First-principles data

Within PW91, Co2MoVSb4 [P-6m2] is found to have a DOS near E_F (about ±0.2 eV) of 0.775 states/eV per atom.

Within GGA-PBE, Ag1 Al2 Co1 [P4/mmm, #123] (remark: doubtful: it includes the strain energy of another functional's geometry) is found to have a formation energy per atom of -0.3 eV/atom.

Within SCAN, Ga1 Hf5 Sn3 [P6₃/mcm, #193] is found to have a calculated E_gap of 0.0 eV.

lanthanum niobate [Cmmm, #65] was studied in GGA-PBE, where its formation energy per atom equals -2.9 eV/atom.

Within optB88-vdW, potassium niobate [P4mm, #99] is found to have a formation energy per atom of -2.9 eV/atom. In experiments on KNbO3 (orthorhombic perovskite, Amm2), the formation enthalpy is -1336 kJ/mol, or -2.769 eV/atom (powder, 298 K, oxide melt solution calorimetry with thermochemical cycle).

Within r²SCAN, TlBiCr2O6 [Pmm2] (on the lattice of TlBiMo2O6) is found to have a DOS near E_F (about ±0.2 eV) of 0.401 states/eV per atom, a near-E_F spin polarization of 84.54 % and a largest single-site spin moment (m_max) of 2.413 Bohr magnetons.

Within PBE+D3(BJ), Cl8 Hf1 Zr1 [P2, #3] is found to have a calculated E_gap of 3.6 eV.

CrSi2 [P6422] (-1.2% uniaxial strain along [0001]) was studied in GGA-PBE, where its cell volume per atom equals 12 Å³/atom. Experiment gives unstrained CrSi2 (P6422) a volume of 12.02 Å³/atom (diffraction).

Within optB88-vdW, Ga1 Li1 Sb2 Se5 [P3m1, #156] is found to have a DOS near E_F (about ±0.2 eV) of 0.202 states/eV per atom.

Within PBE+D3(BJ), tungsten disulfide [P6₃/mmc, #194] (biaxial ε_∥ = +0.5%, (0001) plane) is found to have an ε(0) of 12.

Within HSE, Hf1 Pt1 Se4 [P2/m, #10] is found to have a calculated E_gap of 0.5 eV.

Within GGA-PBE, Cu1 Fe1 [P4/mmm, #123] is found to have a total magnetic moment per atom of 1.2 μB/atom. Experiment gives Cu1 Fe1 (alloy, Fm-3m) a saturation moment per atom of 1.162 μB (0 K, saturation magnetization).

Within LDA, chromium(II) bromide [C2/m, #12] (1.5 GPa) (remark: not the ground state; doubtful: it relaxed to a cell whose proportions differ from the given one's by over 8%) is found to have a largest single-site spin moment (m_max) of 4.008 Bohr magnetons.

O6 Ru1 Sr2 Ti1 [P4/mmm, #123] (biaxial ε_∥ = -2.25%, (001) plane) was studied in RPBE (remark: doubtful), where its total magnetic moment per atom equals 0.0 μB/atom.

Si1 Sn2 [Imma, #74] was studied in r²SCAN, where its cell volume per atom equals 30 Å³/atom.

Within GGA-PBE, tin dioxide [P3₂21, #154] is found to have a second-order elastic constant C33 of 43.88 GPa, a second-order elastic constant C44 of 6.01 GPa, a Poisson's ratio (Voigt–Reuss–Hill average) of 0.368, a longitudinal wave speed c_L in a polycrystal of 2.229 km/s, a speed of sound (shear waves, polycrystal) of 1.020 km/s and a θ_D from elastic constants of 130.7 K. Experiment gives SnO2 (P42/mnm) a Poisson's ratio of 0.29 (single crystal, Voigt-Reuss-Hill average of ultrasonic elastic constants), a longitudinal speed of sound of 7.05 km/s, a transverse speed of sound of 3.81 km/s and a Debye temperature of 570 K.

MnFePdNi5 [P4/mmm] was studied in MACE-MPA-0 (machine-learned potential), where its formation energy per atom equals -0.1 eV/atom.

Hf1 S8 Sn3 [R3̄m, #166] was studied in PET-OMat-S (machine-learned potential) (remark: without LO-TO splitting), where its highest optical phonon frequency at Γ equals 317 1/cm.

A 2D sheet of S1 Sb4 Se5 (uniaxial ΔL/L_0 = +1.6% along the in-plane direction orthogonal to a shortest lattice vector) was studied in GGA-PBE, where its hole eff. mass (directional harmonic avg.) equals 0.786 m_0, its ΔE vs. the undeformed cell equals 0.029 meV atom⁻¹ and its σ_2D (uniaxial, tensile positive) equals 0.176 N/m.

Co2 Cu4 Pt1 Ru1 [P4mm, #99] was studied in GGA-PBE, where its total magnetic moment per atom equals 0.3 μB/atom.

Within GGA-PBE, La3AlC [Pm-3m] is found to have a Poisson's ratio (Voigt–Reuss–Hill average) of 0.243, a longitudinal wave speed c_L in a polycrystal of 4.373 km/s, a speed of sound (shear waves, polycrystal) of 2.549 km/s and a θ_D from elastic constants of 276.6 K.

Within PBE+U, Gd3 Ge3 Mn2 [Cmcm, #63] is found to have a cell volume per atom of 21 Å³/atom.

Ge2 O6 Sn1 [C2, #5] (biaxially strained by +2.4% in the (001) plane, cell otherwise fixed) was studied in GGA-PBE (remark: doubtful), where its hole eff. mass (directional harmonic avg.) equals 4.503 m_0.

Within PET-OMAD-S+D3(BJ) (machine-learned potential), rhombohedral lanthanum oxyfluoride is found to have a second-order elastic constant C44 of 73.31 GPa, a Poisson's ratio (Voigt–Reuss–Hill average) of 0.212, a longitudinal wave speed c_L in a polycrystal of 6.222 km/s, a speed of sound (shear waves, polycrystal) of 3.760 km/s and a θ_D from elastic constants of 490.8 K.